Calculated properties

| Compound | Symmetry | System | Theory | Remark | Result | experiment |
|---|---|---|---|---|---|---|
| Hf2TiSiC4 | P3m1 | P3m1 order with 30% unlike pairs | HSE06 | - | V/N 13.7 Å^3/atom | - |
| Ba2RuBiO6 | Fm-3m | - | PBEsol | not the ground state | V/N 15.1 Å^3/atom | Ba2RuBiO6 (Cmcm): volume 15.85 Å³/atom (293 K, diffraction) |
| monoclinic Y2O3 | C2/m | - | DD-RSH-CAM | - | threshold energy for strong absorption (10 per micrometer) 7.714 eV; reflectivity at 589 nm 9.295 %; refractive index at 589 nm 1.877; optical extinction coefficient at a wavelength of 589 nm 0.000; refractive index at 193 nm 2.153; optical extinction coefficient at a wavelength of 193 nm 0.000 | refractive index 1.97 (B-type, at 589 nm, only one index listed) |
| PAt3 | R-3, No. 148 | - | rev-vdW-DF2 | - | V/N 37.6 Å^3/atom | - |
| SrMnP | P4/nmm, No. 129 | at 4.5 GPa | HSE06 | doubtful: the cell isn't fully relaxed | density of states N(E) averaged over approximately E_F ± 0.2 eV 0.391 states/eV per atom; spin polarization near E_F -38.43 %; largest local magnetic moment (spin contribution) 3.732 μB | - |
| Ba2HfSe4 | P21/m, No. 11 | - | PET-OMat-S (machine-learned potential) | - | formation energy from the elements -1.72 eV per atom | - |
| L12 PdCu3 | Pm-3m, No. 221 | - | LDA | - | density of states N(E) averaged over approximately E_F ± 0.2 eV 0.392 states/eV per atom; mean magnitude of the group velocity on the Fermi surface 6.799 10⁵ m/s | - |
| NiAgCu3 | Cm, No. 8 | - | PBEsol | - | formation energy from the elements 0.10 eV per atom | - |
| ordered Ag2Si0.5Ge0.5S3 | P1, No. 1 | -1% uniaxial strain along [100] | mBJ | - | calculated E_g^dir 1.829 eV | - |
| PtNi2In4 | R-3m | -1.5% uniaxial strain along [0001] | PBEsol | - | density of states N(E) averaged over approximately E_F ± 0.2 eV 0.583 states/eV per atom; E_strained − E_unstrained 0.740 meV per atom; stress along the uniaxial loading direction (positive for tension) -0.610 GPa | - |
| SrLaZn2Si2 | P-3m1 | +0.75% biaxial strain in the (0001) plane | SG4 | - | calculated E_gap 0.00 eV | - |
| Sr3Sb2O4Te2 | R-3m | - | rVV10 | - | formation energy from the elements -1.74 eV per atom | - |
| GeSSe | P63mc, No. 186 | - | LDA | - | V/N 19.7 Å^3/atom | - |
| Sr2Cr3O3S2 | Pbam, No. 55 | - | PET-OMat-S (machine-learned potential) | - | lowest zone-center optical phonon frequency (negative if imaginary) 57.05 1/cm | - |
| Mn4Pt4Ni | I4/mmm, No. 139 | - | PBEsol | not the ground state | density of states N(E) averaged over approximately E_F ± 0.2 eV 0.910 states/eV per atom; spin polarization near E_F 72.46 %; largest local magnetic moment (spin contribution) 3.280 μB | - |
| CaNi2AlIn | I-4m2, No. 119 | - | PBEsol | - | V/N 17.8 Å^3/atom | - |
| SeTe | C2/m, No. 12 | -2% biaxial strain in the (001) plane | rev-vdW-DF2 | - | calculated E_gap 0.00 eV | unstrained Se0.5Te0.5 (alloy, P3121): optical gap 0.75 eV (approximate, nominal composition, optical absorption) |
| α-cristobalite germanium dioxide | - | - | SCAN | - | V/N 14.5 Å^3/atom | GeO2 (P42/mnm): volume 9.22 Å³/atom (diffraction) |
| Ta5W3 | R32, No. 155 | +1% uniaxial strain along [0001] | CHGNet 0.3.0 (machine-learned potential) | - | V/N 17.7 Å^3/atom | - |
| ZnSnO3 (zinc metastannate) | I4/mcm, No. 140 | - | SevenNet-0 (machine-learned potential) | - | formation energy from the elements -1.24 eV per atom | - |
| YCrGa5 | P4/mmm | no spin | PBEsol | - | calculated E_gap 0.00 eV | - |
| HgSb2SeSCl2 | Cm, No. 8 | +2% biaxial strain in the (100) plane, other dimensions held | HSE06 | - | mean distance to the closest neighbouring atom 2.748 Å; minimum first-shell coordination distance d_min of Hg 3.591 Å; longest Hg–X distance (X = first-shell neighbor) 4.001 Å | - |
| FeMn3Pt3 | P1, No. 1 | - | PBEsol | - | density ρ 14.40 g/cm^3; mean distance to the closest neighbouring atom 2.541 Å; cell length a 2.686 Å; unit-cell parameter b 4.555 Å; cell length c 7.957 Å; mean bond length between the Pt site and its 12 nearest neighbours 2.682 Å | - |
| ZrMo2C2 | Immm, No. 71 | - | PBEsol+DMFT | - | maximum PM-phase persistent d-shell moment 0.084 μB; max. d-shell μ_inst 1.736 μB; quasiparticle mass renormalization 1.083 | - |